First-principles data

r²SCAN+rVV10 predicts that InTa2WSe6 (indium tantalum tungsten selenide) (space group P-6) has a ΔH_f of -0.74 eV per atom.
PBEsol predicts that Rh3Ti2GeSb3 (space group P3m1) has a net magnetization of 0.00 μB per atom.
r2SCAN predicts that uranium(III) nitride (space group R-3m) has a net magnetization of 0.00 μB per atom.
HSE06 gives Hg2GeTe4 (space group I-4) a calculated energy band gap of 0.79 eV. Measurements on it find a band gap of 0.4 eV (polycrystal, Goldsmid-Sharp estimate from the measured Seebeck maximum).
HSE06 predicts that CsAlSb4 (cesium aluminum antimonide) (space group Pnma) has a net magnetization of 0.00 μB per atom.
HSE06 gives BeCdAgBS4 (space group I-4) a calculated E_g (direct) of 3.49 eV.
r2SCAN gives Ti2Al5Ge (titanium aluminum germanide) (space group P-4m2) a ρ_calc of 4.07 g/cm³, a formation energy with respect to competing phases of 1 meV per atom, a cohesive energy E_c of 4.32 eV per atom and an electronic DOS g(E_F) of 0.26 per eV per atom.
r2SCAN gives the (100) surface of Ag3Ge5P6 (space group I-43m) an electron work function of 4.66 eV.
r²SCAN+rVV10 predicts that Pb3MgS4 (lead magnesium sulfide) (space group R-3m) has a shear modulus of 33 GPa and an elastic modulus of 84 GPa.
r2SCAN gives Ca2AuSb (space group Fm-3m) a K_0 of 49 GPa.
HSE06 predicts that Ag4BeAl2Si3O12 (space group P-42c) has a calculated energy band gap of 3.58 eV.
r²SCAN+rVV10 gives CaIn2SnN4 (calcium indium tin nitride) (space group Pmn2_1) a ρ_calc of 5.79 g/cm³, a formation energy with respect to competing phases of 37 meV per atom and a cohesive energy E_c of 4.14 eV per atom.